Simulation summary

ZnIn2SnSb4 [I-42m]; r²SCANh; calculated energy gap 0.49 eV
Cu8 Gd1 Li1 Mg2 Se12 Si4 Te4 [Pm, #6]; hybrid DFT (HSE06); calculated energy gap 1.79 eV
(CO2)(SO2F2) [Cmm2]; hybrid DFT (HSE06); calculated energy gap 7.31 eV
B3 Br1 S4 [P3$_{1}$21, #152]; hybrid DFT (HSE06); calculated energy gap 3.96 eV
Ge3 Hf1 O8 [P2/c, #13]; G0W0 with spin-orbit coupling; calculated energy gap 5.35 eV
Cd3 S1 Se1 Te1 [P6$_{3}$mc, #186]; hybrid DFT (HSE06); calculated energy gap 0.92 eV
Cs1 La2 P1 S2 [R$\bar{3}$m, #166]; hybrid DFT (HSE06); calculated energy gap 1.20 eV
Cu2 O3 Ti1 [C2/m, #12]; r²SCAN+U; calculated energy gap 0.73 eV
hexagonal InGaO$_{3}$ [P6$_{3}$/mmc, #194]; hybrid DFT (HSE06); calculated energy gap 3.28 eV [experiment: InGaO3 (β-Ga2O3 type, C2/m): band gap 3.3 eV (approximate)]
B2 Eu1 O4 [Pccn, #56]; hybrid DFT (HSE06); calculated energy gap 3.20 eV
Al2 Fe1 Rh1 [I4/mmm, #139]; DFT (r2SCAN); calculated energy gap 0.00 eV
Be11 Pd1 Se12 [P321, #150]; DFT (r2SCAN); calculated energy gap 0.66 eV
Bi1 O2 S1 Sb1 [P2$_{1}$/m, #11]; G0W0 with spin-orbit coupling; calculated energy gap 2.19 eV
Ba1 N2 Si1 [R3, #146]; hybrid DFT (HSE06); calculated energy gap 1.91 eV [experiment: Ba1 N2 Si1 (Cmce): optical gap 4.1 eV (roughly, at an unstated temperature)]
Ba1 Te4 Tm2 [Pnma, #62]; hybrid DFT (HSE06) (remark: 4f levels left out); calculated energy gap 1.34 eV
F2 Li1 Na1 [P4/mmm, #123]; hybrid DFT (HSE06); calculated energy gap 9.50 eV